Computed values

Formula	Symmetry	Functional	Speed of sound for longitudinal waves [km/s]	Shear sound velocity [km/s]	θD [K]	expt.
C40 VSi2	P6422	optB88-vdW	8.76	5.53	772	longitudinal speed of sound = 8.757 km/s (ultrasonic), transverse speed of sound = 5.535 km/s (ultrasonic), Debye temperature = 665 K (calorimetric, low-temperature specific heat)